Computed values

PBEsol+SOC gives Ni7Zr (space group P-6m2) a density of states within about 0.2 eV of the Fermi energy of 1.572 states/eV per atom, a largest atomic spin magnetic moment of 0.268 μB and a maximum on-site orbital magnetic moment (absolute value) of 0.031 μB.
HSE06+D3 predicts that C2Cl6Zn (space group P21/c) (at 2 GPa) has a density ρ of 2.503 g/cc, an average nearest-neighbor distance of 1.784 angstrom and an average Cl-site bond length (first coordination sphere) of 1.764 angstrom.
PET-OMat-S (machine-learned potential) gives In2Pd5Sc (space group I4/mmm) an average volume per atom of 17.1 Å³ per atom.
r2SCAN gives CoFe6Mn3Ni6 (space group I4mm) a density of states within about 0.4 eV of the Fermi energy of 0.661 states/eV per atom, a spin polarization near EF of -50.36 % and a largest atomic spin magnetic moment of 3.608 μB.
MACE-MPA-0 (machine-learned potential) predicts that Ti2InTe4 (space group P2/m) has a modulus of rigidity (Hill average) of 14.09 GPa, an E_VRH of 35.12 GPa, a νH of 0.246, a longitudinal acoustic velocity (polycrystalline average) of 2.760 km s⁻¹, a S-wave velocity of the polycrystalline material of 1.601 km s⁻¹ and a ΘD (elastic) of 168.2 K.
SCAN+rVV10 predicts that Mg3MnO4 (space group Pmmm) has a net magnetic moment μ of 0.00 μ_B/atom.
HSE06 gives Ag2Ba2O2Te2Zn (space group I4/mmm) a heat of formation of -1.42 eV/atom.
MS-B86bl gives Hf2Se4Te2V (space group Cm) (remark: doubtful: it includes the strain energy of another functional's geometry) a heat of formation of -0.94 eV/atom.
PBEsol predicts that AlCo4Ga3 (space group R-3m) (4.5 GPa) has an average volume per atom of 11.2 Å³ per atom.
PBEsol gives AsSb2SeY4 (space group Imma) (62% unlike-species pairs, Imma ordering) a density of states within about 0.4 eV of the Fermi energy of 0.259 states/eV per atom, a modulus of rigidity (Hill average) of 45.84 GPa, an E_VRH of 113.9 GPa, a maximum phonon frequency at Γ (simulation cell) of 209.6 1/cm, a relative energy E_rel (reference: P2/m ordering) of 21.43 meV per atom and a νH of 0.242.
PBEsol gives AlCoGa (space group P4_2/mmc) (uniaxial strain ∥ [001]: +1%) an average volume per atom of 14.5 Å³ per atom.
PBEsol gives In3PAs2 (space group P-3m1) a bulk modulus B0 of 75 GPa.
HSE06 gives Cd2GaLiS4 (space group I-42m) a calculated Eg of 3.08 eV.
r2SCAN predicts that Hf6TaZr (space group Amm2) has a calculated Eg of 0.00 eV.
r2SCAN predicts that CoO6PbRu (space group P-31c) has a density of states within about 0.4 eV of the Fermi energy of 0.380 states/eV per atom, a spin polarization near EF of 57.59 %, a largest atomic spin magnetic moment of 1.169 μB and a relative energy E_rel (reference: P312 ordering) of -0.793 meV per atom.
LDA predicts that AgCdMgSc3 (space group I4/mmm) has a calculated Eg of 0.00 eV.
HSE06 gives Pt2Si4Zr3 (space group C2/m) (+1.5% isotropic strain within the (010) plane) a calculated Eg of 0.00 eV.
LDA gives CoGe2 (space group P42/mnm) a density of states within about 0.2 eV of the Fermi energy of 0.492 states/eV per atom.
LDA gives Hg4Se2Te3Zn (space group R3m) a heat of formation of -0.14 eV/atom.
MACE-MPA-0 (machine-learned potential) predicts that CuMgRhZr (space group P-42m) has a heat of formation of -0.41 eV/atom.
r2SCAN predicts that S8Ti5Zr (space group Cmmm) (uniaxial strain ∥ [001]: -1.5%) (remark: doubtful) has an E_strain of 2.122 meV per atom.
r2SCAN gives BGa2InP4 (space group R3m) a heat of formation of -0.22 eV/atom.
MVS gives molybdic anhydride-II (uniaxial strain ∥ [100]: -3%) a calculated Eg of 1.72 eV. In the lab, unstrained MoO3 (Pnma) shows a band gap of 2.8 eV (powder, diffuse reflectance).
WC predicts that TaTi5 (space group P-62m) has a density of states within about 0.2 eV of the Fermi energy of 1.508 states/eV per atom.